Simulation summary

We ran LDA on β-FeB in Pnma, #62 and found that its D(E) averaged from about 0.2 eV below to about 0.2 eV above E_F is 0.832 states/eV per atom, its spin polarisation in the vicinity of the Fermi level is -76.67 % and its maximum site-projected spin moment is 1.142 μB. Experiment gives it an ordered moment of 1.1 μB (for Fe, 4 K, magnetisation).
We ran rVV10 on a sheet of Sn2Ge2H and found that its D(E) averaged from about 0.2 eV below to about 0.2 eV above E_F is 0.026 states/eV per atom.
When the (010) surface of ZrTiSi4 in Amm2, #38 (film 3.6 angstroms in thickness) is calculated with GGA-PBE, the D(E) averaged from about 0.2 eV below to about 0.2 eV above E_F is 0.967 states/eV per atom.
When a (100) film of TaAl3 (with a thickness of about 8 Å) is calculated with r²SCAN, the D(E) averaged from about 0.2 eV below to about 0.2 eV above E_F is 0.476 states/eV per atom.
When a sheet of 1T-VTe2 in P-3m1, #164 (2-layer) is calculated with optB86b-vdW, the D(E) averaged from about 0.2 eV below to about 0.2 eV above E_F is 0.764 states/eV per atom, the spin polarisation in the vicinity of the Fermi level is -8.45 % and the maximum site-projected spin moment is 0.456 μB.
We ran BLYP on B2 RuTi in Pm-3m, #221 and found that its D(E) averaged from about 0.2 eV below to about 0.2 eV above E_F is 0.296 states/eV per atom and its Fermi velocity averaged over the Fermi surface is 6.560 10⁵ m/s.
We ran r²SCAN on the (110) surface of FeCoB in Fmmm, #69 (film 3.6 angstroms in thickness) and found that its D(E) averaged from about 0.2 eV below to about 0.2 eV above E_F is 0.374 states/eV per atom, its spin polarisation in the vicinity of the Fermi level is -11.91 % and its maximum site-projected spin moment is 2.694 μB.
We ran GGA-PBEsol on a sheet of NbWS2Se2 in Cm, #8 (2-layer) and found that its D(E) averaged from about 0.2 eV below to about 0.2 eV above E_F is 0.537 states/eV per atom.
We ran GGA-PBEsol on BaHfO2 in R3m, #160 (remark: doubtful) and found that its D(E) averaged from about 0.2 eV below to about 0.2 eV above E_F is 0.260 states/eV per atom.
We ran LDA on NbW in Cmmm, #65 and found that its D(E) averaged from about 0.2 eV below to about 0.2 eV above E_F is 0.590 states/eV per atom and its Fermi velocity averaged over the Fermi surface is 7.918 10⁵ m/s.
When the (11-20) surface of CoCu in P-6m2, #187 (film 6.1 angstroms in thickness) is calculated with GGA-PBEsol, the D(E) averaged from about 0.2 eV below to about 0.2 eV above E_F is 1.116 states/eV per atom, the spin polarisation in the vicinity of the Fermi level is -73.31 % and the maximum site-projected spin moment is 1.863 μB.
When the (001) surface of orthorhombic PdGe (film 12.4 angstroms in thickness) is calculated with r2SCAN+D3(BJ)-ATM (remark: doubtful), the D(E) averaged from about 0.2 eV below to about 0.2 eV above E_F is 0.386 states/eV per atom.